Within HSE06, Zr4AlN3 (space group P63/mmc, hexagonal) is found to have a theoretical energy gap of 0.0 eV.

Within PET-OMat-S (machine-learned potential), Cs2Ge2Br3I3 (space group Cm) is found to have an incompressibility of 8 GPa.

Experiment gives unstrained CuGaO2 (R-3m) a volume of 11.32 Å³/atom (diffraction). 2H delafossite CuGaO2 ((0001) biaxial strain, ε = -1.5%) was studied in PBE, where its mean atomic volume equals 11 Å³ per atom.

Within PBE, InScN2 (space group C2/m) is found to have a theoretical energy gap of 1.4 eV.

Within LAK, WTcO6 (space group P4/mmm, tetragonal) (remark: doubtful: it includes the strain energy of another functional's geometry) is found to have a ΔH_f of -1.9 eV/atom.

As measured, unstrained CrNiAs (P-62m) has an ordered moment of 1.25 μB (powder, for Cr, neutron diffraction). CrNiAs (space group P-62m, hexagonal) (strained +4.5% in shear between [11-20] and [1-100]) was studied in r2SCAN, where its DOS within ~0.2 eV of E_F equals 0.262 states/eV per atom, its spin polarisation near the Fermi level equals 6.67 % and its largest single-site spin moment (m_max) equals 3.358 Bohr magnetons.

Within r2SCAN, Pb3ZrTi2O9 (space group Pm, monoclinic) (remark: doubtful) is found to have an effective mass of electrons of 1.27 mₑ.

Within r2SCAN, Hf2SnGeO8 (space group Cmmm, orthorhombic) is found to have a d_max from Hf to its first coordination shell of 2.086 Å.

Pb2TiHfO6 (space group P4/mmm, tetragonal) (under 2 GPa) was studied in r2SCAN, where its directional harmonic mean hole mass ⟨1/m_h*⟩⁻¹ equals 0.460 mₑ.

Within revTPSS, Pd2Pt2SeSTe2 (space group P3m1, trigonal) (with the lattice vectors of Pd2Ni2SeSTe2) is found to have a DOS within ~0.2 eV of E_F of 0.482 states/eV per atom.

ordered ZnS0.5Se0.5 (space group P-4m2, tetragonal) (+2.25% biaxial (001) strain at constant perpendicular cell length) was studied in HSE06@PBE, where its theoretical energy gap equals 2.5 eV.

Experimentally, InTe (Fm-3m) has a volume of 29.22 Å³/atom (diffraction). InTe (space group Pnnm, orthorhombic) was studied in PBEsol, where its mean atomic volume equals 30 Å³ per atom.